DFT-PBE run on KNO3 (space group R32) finished: calculated band-gap energy = 2.9 eV
revPBE run on RhCu (space group P-6m2) (remark: doubtful) finished: net magnetization = 0.2 μB per atom
DFT-PBEsol run on PtPdSi2 (space group Pmn21), -1.2% uniaxial strain along [100] finished: cell volume per atom = 15 A^3/atom
rev-vdW-DF2 run on WMoS2Se2 (space group Pm) (remark: doubtful) finished: electron effective mass = 0.53 m_e
DFT-r2SCAN run on Rb2KInF6 (space group Fm-3m), +3.6% biaxial strain in the (001) plane finished: cell volume per atom = 20 A^3/atom; vs measured: unstrained Rb2KInF6 (Fm-3m): volume 18.78 Å³/atom (298 K, diffraction)
RPBE run on Na3AgS2 (space group Ibam), -0.5% biaxial strain in the (001) plane finished: electron effective mass = 0.38 m_e
PET-MAD-S 1.6 (machine-learned potential) run on In2PSb (space group R3m) finished: isotropic shear modulus μ (Hill approximation) = 23.10 GPa, Young's modulus (Voigt–Reuss–Hill average) = 60.29 GPa, elastic stiffness coefficient c11 = 84.56 GPa, elastic stiffness coefficient c12 = 34.48 GPa, elastic stiffness coefficient c13 = 32.02 GPa, elastic stiffness coefficient c33 = 98.50 GPa
AM05 run on VSe2 (space group Pnnm) finished: mean density of states in a window of roughly ±0.2 eV centred on EF = 0.512 states/eV per atom, spin polarization near the Fermi level = 56.38 %, maximum local spin moment = 1.065 μB
GLLB-SC run on H4SnN2F2 (space group C2/m), +1.5% shear strain between [001] and [010] (remark: doubtful) finished: mh* (harmonic average over directions) = 1.127 m_e
DFT-PBEsol run on In2PAs (space group Pmn21) finished: calculated density = 5.204 g/cm3, mean distance to the closest neighbouring atom = 2.568 Å
DFT-PBE run on HgY (space group Pm-3m) finished: calculated density = 9.277 g/cm3, mean distance to the closest neighbouring atom = 3.229 Å, lattice parameter a = 3.728 Å, average distance from the Hg site to its 8 nearest neighbors = 3.229 Å; vs measured: a = 3.677 Å (CsCl type)
DFT-PBE run on ScInN2 (space group P4/mmm), +1% uniaxial strain along [001] finished: cell volume per atom = 13 A^3/atom
DFT-PBEsol run on Cd2AsCl (space group P3m1), +2% uniaxial strain along [0001], other dimensions held finished: strain energy per atom = 0.584 meV per atom, uniaxial stress (tension positive) = 0.587 GPa
DFT-PBEsol run on Al (space group Fm-3m) finished: bulk modulus B = 83 GPa; vs measured: bulk modulus 75 GPa (pure, soft)
DFT-r2SCAN run on wurtzite GaN (space group P63mc) (remark: without LO-TO splitting) finished: highest phonon wavenumber at q = 0 (without LO–TO splitting) = 696 cm⁻¹; vs measured: highest zone-centre phonon 692 cm⁻¹ (300 K, inelastic x-ray scattering)
DFT-PBE run on CaOsO2Se (space group P4/mmm), at 9 GPa (remark: doubtful) finished: mean density of states in a window of roughly ±0.2 eV centred on EF = 0.435 states/eV per atom
RPBE run on C3Si (space group P3m1) finished: cell volume per atom = 8 A^3/atom
DFT-r2SCAN run on SnHgSe2 (space group R-3m) finished: calculated density = 7.861 g/cm3, mean distance to the closest neighbouring atom = 2.929 Å, lattice parameter a = 4.164 Å, c lattice constant = 20.14 Å, average distance from the Hg site to its 6 nearest neighbors = 2.938 Å
PET-MAD-S 1.6 (machine-learned potential) run on body-centered cubic K finished: cell volume per atom = 75 A^3/atom; vs measured: volume 71.77 Å³/atom (66 K, diffraction)
MS2 run on PbSnBr6 (space group P312) finished: calculated minimum vertical band gap = 2.131 eV
SevenNet-0 (machine-learned potential) run on monoclinic NaOH finished: cell volume per atom = 11 A^3/atom; vs measured: volume 10.98 Å³/atom (diffraction)
TPSS run on SnTiO2 (space group P-6) finished: mean density of states in a window of roughly ±0.4 eV centred on EF = 0.468 states/eV per atom
PET-MAD-S 1.6 (machine-learned potential) run on Ge7Si5 (space group C2) (remark: without LO-TO splitting) finished: highest phonon wavenumber at q = 0 (without LO–TO splitting) = 460 cm⁻¹
DFT-PBE run on B20 RuSi, -3% uniaxial strain along [111] finished: lowest Γ-point phonon frequency excluding acoustic modes (imaginary reported as negative) = 160.0 cm⁻¹